DFT results

Q: What does DFT (PBE) give for cubic diamond (carbon)?
A: The harmonic average of the effective mass of holes over crystal directions is 0.345 m_e.
Experimentally, it has a hole mass of 1.1 m_e (diamond, 300 K).

Task: estimate the r2SCAN meta-GGA result for B₃Sb₂As (Imm2).
Answer: harmonic average of the effective mass of holes over crystal directions 0.204 m_e

Task: estimate the r2SCAN meta-GGA result for CaGeN₂ (R-3m).
Answer: harmonic average of the effective mass of holes over crystal directions 0.849 m_e

Task: estimate the TPSS result for zincblende boron phosphide (F-43m) (at 2 GPa).
Answer: harmonic average of the effective mass of holes over crystal directions 0.289 m_e

Task: estimate the DFT (PBE) result for Li₂PdO₂ (Immm) ([010] axis strained uniaxially by -0.75%) (remark: doubtful).
Answer: harmonic average of the effective mass of holes over crystal directions 2.401 m_e

Q: What does MS2 give for cubic rubidium sulphide (-0.8% (001) biaxial strain) (remark: doubtful)?
A: The harmonic average of the effective mass of holes over crystal directions is 2.949 m_e.

Q: What does AM05 give for BaMg₂Sb₂ (P-3m1) (at 4.5 GPa)?
A: The harmonic average of the effective mass of holes over crystal directions is 0.231 m_e.

Q: What does r2SCAN meta-GGA give for AlB₂N₂P (I-4m2) ([100] axis strained uniaxially by -2.4%)?
A: The harmonic average of the effective mass of holes over crystal directions is 0.350 m_e.

Q: What does AM05 give for B1 strontium selenide?
A: The harmonic average of the effective mass of holes over crystal directions is 0.417 m_e.

Task: estimate the r2SCAN meta-GGA result for ordered In₀.₅Ga₀.₅N (R-3m) (in the ScGaN₂ lattice) (remark: doubtful).
Answer: harmonic average of the effective mass of holes over crystal directions 0.599 m_e

Q: What does r2SCAN meta-GGA give for ordered Mg₂Sn₀.₇₅Si₀.₂₅ (Pm-3m) (remark: doubtful: the gap is so narrow that the bands may be inverted)?
A: The harmonic average of the effective mass of holes over crystal directions is 0.191 m_e.

Q: What does r2SCAN meta-GGA give for TiSiC₂ (P3m1) ([11-20] axis strained uniaxially by +0.75%) (remark: doubtful: the k-points may have missed a band edge, or a crossing of bands)?
A: The harmonic average of the effective mass of holes over crystal directions is 0.392 m_e.

Task: estimate the DFT (PBE) result for lithium arsenide (Li₃As) (Fm-3m).
Answer: harmonic average of the effective mass of holes over crystal directions 0.344 m_e

Task: estimate the DFT-LDA result for half-Heusler titanium cobalt antimonide (F-43m) (remark: doubtful).
Answer: harmonic average of the effective mass of holes over crystal directions 0.759 m_e
Measurements on it find a hole mass of 1.9 m_e (half-Heusler C1b, single crystal, heavy holes, ARPES).

Q: What does DFT (PBE) give for scheelite strontium tungstate (I4₁/a)?
A: The harmonic average of the effective mass of holes over crystal directions is 2.717 m_e.

Task: estimate the DFT (PBE) result for CaZn₂As₂ (P-3m1) (in the CaZn₂P₂ lattice).
Answer: harmonic average of the effective mass of holes over crystal directions 0.160 m_e